First-principles data

orthorhombic Ti$_3$TaNb$_2$GeSi$_2$ [Ima2]
functional: HSE06
remark: doubtful: it includes the strain energy of another functional's geometry
formation energy from the elements: -0.7 eV atom⁻¹

monoclinic CCl$_2$OS [P2$_1$/c]
functional: r²SCAN+D3(BJ)
K$_0$: 9 GPa

tetragonal In$_2$NP [P4/nmm], under an applied pressure of 2 GPa
functional: vdW-DF
atomic volume: 19 A^3/atom

monoclinic In$_6$S$_7$ [P2$_1$/m], +0.75% (001) biaxial strain
functional: r²SCAN
elastic strain energy: 0.613 meV/atom
half-trace of the in-plane stress tensor (compression negative): 0.620 GPa

Na2NiCl5 [I4mm]
functional: MACE-MPA-0 (machine-learned potential)
remark: doubtful: it relaxed to a cell whose proportions differ from the given one's by over 8%
atomic volume: 30 A^3/atom

hexagonal RbLiMoO$_4$ [P6$_3$]
functional: r²SCAN
remark: doubtful: the cell is unstable against strain in DFT
C$_{44}$: 10.88 GPa
Poisson's ratio (Voigt–Reuss–Hill average): 0.310
isotropic aggregate V$_P$: 3.610 km s⁻¹
polycrystalline transverse sound velocity: 1.893 km s⁻¹
Debye temperature derived from elastic moduli: 240.7 K

rhombohedral Ti$_2$VMo$_2$ [R$\bar{3}$m]
functional: WC
remark: doubtful: it includes the strain energy of another functional's geometry
formation energy from the elements: -0.1 eV atom⁻¹

CuInSn [F-43m], +2% uniaxial strain along [100], other dimensions held
functional: r²SCAN
average nearest-neighbor distance ⟨d$_{NN}$⟩: 2.758 Å
minimum first-shell distance around Cu: 2.757 Å
d$_{max}$ from Cu to its first coordination shell: 2.785 Å

tetragonal Rb$_2$TeO$_2$F$_4$ [I4/m], uniaxially strained by -1.5% along [100]
functional: SevenNet-0 (machine-learned potential)
atomic volume: 21 A^3/atom

WRuCu [I4mm]
functional: r²SCAN
reflectivity at 589 nm: 55.90 %
real part of the complex refractive index at 589 nm: 4.117
589 nm extinction coefficient: 3.341
real part of the complex refractive index at 193 nm: 1.450

tetragonal CaB$_2$O$_4$ [I4/m]
functional: r²SCAN
formation energy from the elements: -2.8 eV atom⁻¹
experiment: CaB2O4 (Pbcn): formation enthalpy = -3.0014 eV/atom (298 K)

Fe3Co2Ni [P-3m1]
functional: AM05
magnetization M: 2.1 μB/atom

CrRuP [Pnma]
functional: r²SCAN
remark: doubtful: the gap is so narrow that the bands may be crossed or inverted
calculated band gap E$_g$: 0.1 eV

trigonal Ti$_3$Si$_5$C$_8$ [P3m1]
functional: r²SCAN
atomic volume: 11 A^3/atom

B2Br3I3 [P-6], at 1 GPa
functional: HSE06+D3
calculated min. direct gap: 3.702 eV

fergusonite LuNbO$_4$ [C2/c], uniaxially strained by -1% along [010]
functional: HSE06
calculated min. direct gap: 5.426 eV
m$_h$* (harmonic average over directions): 1.690 m0
elastic strain energy: 0.792 meV/atom
tension-positive uniaxial stress: -2.157 GPa

rhombohedral Y$_5$Ti$_3$N$_8$ [R$\bar{3}$m], uniaxially strained by +1.6% along [1$\bar{1}$00]
functional: HISS
electronic density of states near the Fermi level (within about 0.4 eV): 0.217 states/eV per atom
elastic strain energy: 3.616 meV/atom
tension-positive uniaxial stress: 5.837 GPa

tetragonal SnC$_2$Si$_{13}$ [P$\bar{4}$2m]
functional: PBEsol
Debye temperature derived from elastic moduli: 573.7 K

tetragonal TiNb$_2$Pb [P4$_2$/mmc]
functional: HSE06
remark: without LO-TO splitting
highest optical phonon frequency at Γ: 258 cm^-1

HfTeSe4 [C2/m]
functional: HSE06+D3(BJ)
calculated min. direct gap: 0.895 eV
m$_h$* (harmonic average over directions): 0.151 m0

Ba2NiP2 [I4/mmm], at 1 GPa
functional: HSE06
remark: doubtful
calculated band gap E$_g$: 0.8 eV

monoclinic NbMoCo [Cm], I4mm configuration
functional: LDA
electronic density of states near the Fermi level (within about 0.4 eV): 0.973 states/eV per atom

La2PtAs2 [P63/mmc], -1.5% biaxial strain in the (0001) plane
functional: HSE06
electronic density of states near the Fermi level (within about 0.2 eV): 0.146 states/eV per atom

rhombohedral BaCa$_3$Rh$_6$Cu$_2$ [R3m], uniaxially strained by -1.2% along [0001]
functional: HSE06
calculated band gap E$_g$: 0.0 eV

pyrite-type SiO$_2$
functional: r²SCAN
atomic volume: 7 A^3/atom
experiment: SiO2 (P3121): volume = 12.58 Å³/atom (diffraction)

monoclinic Sr$_4$CrFeO$_6$ [C2/m], uniaxially strained by -1.6% along [001]
functional: LDA
magnetization M: 0.0 μB/atom

BaSrRhSn [R3m]
functional: r²SCAN
electronic density of states near the Fermi level (within about 0.2 eV): 0.993 states/eV per atom
average band velocity magnitude at E$_F$: 2.980 10⁵ m/s

cubic ScNi$_2$Cd [Fm$\bar{3}$m]
functional: TM
electronic density of states near the Fermi level (within about 0.2 eV): 0.736 states/eV per atom
average band velocity magnitude at E$_F$: 4.530 10⁵ m/s

BaNiO3-type BaTiSe$_3$
functional: HSE06
remark: doubtful: it includes the strain energy of another functional's geometry
formation energy from the elements: -1.7 eV atom⁻¹

rhombohedral Ni$_2$AuAl$_4$ [R$\bar{3}$m]
functional: MACE-MPA-0 (machine-learned potential)
remark: without LO-TO splitting
highest optical phonon frequency at Γ: 316 cm^-1

rhombohedral NiAuSn$_6$ [R$\bar{3}$]
functional: SevenNet-0 (machine-learned potential)
C$_{44}$: 6.77 GPa
Poisson's ratio (Voigt–Reuss–Hill average): 0.448
isotropic aggregate V$_P$: 2.852 km s⁻¹
polycrystalline transverse sound velocity: 0.878 km s⁻¹
Debye temperature derived from elastic moduli: 102.1 K

tetragonal Ba$_4$Hf$_3$S$_{10}$ [I4/mmm], under +2.4% shear between [100] and [001]
functional: r²SCAN
average nearest-neighbor distance ⟨d$_{NN}$⟩: 2.674 Å
minimum first-shell distance around Ba: 3.122 Å
d$_{max}$ from Ba to its first coordination shell: 3.601 Å